Q: What does r2SCAN give for PdNi2Al (space group P4/mmm) (-0.5% uniaxial strain along [001])?
A: The average volume per atom is 12.2 Å³/atom.

Q: What does PBEsol give for VPt$_{3}$ (space group Fmmm)?
A: The average volume per atom is 14.4 Å³/atom.
Measurements on VPt3 (Pm-3m) find a volume of 14.59 Å³/atom (diffraction).

Q: What does PBEsol give for Rb$_{2}$GeF$_{4}$Br$_{2}$ (space group I4/mmm) (under biaxial strain of +2.25% in the (100) plane)?
A: The average volume per atom is 25.7 Å³/atom.

Q: What does PET-MAD-S 1.6 (machine-learned potential) give for AlZrZnSn (space group Pmmm)?
A: The average volume per atom is 18.6 Å³/atom.

Task: estimate the r2SCAN+D3(BJ) result for SrBi2O4 (space group C2/m) (+1.5% biaxial strain in the (100) plane).
Answer: average volume per atom 18.3 Å³/atom

Q: What does SevenNet-0 (machine-learned potential) give for B4NAs3 (space group Amm2)?
A: The average volume per atom is 12.2 Å³/atom.

Task: estimate the PBEsol result for LaAl$_{2}$LuO$_{6}$ (space group P3m1).
Answer: average volume per atom 12.3 Å³/atom

Q: What does HSE06 give for RuPtO$_{4}$ (space group Cmmm)?
A: The average volume per atom is 10.5 Å³/atom.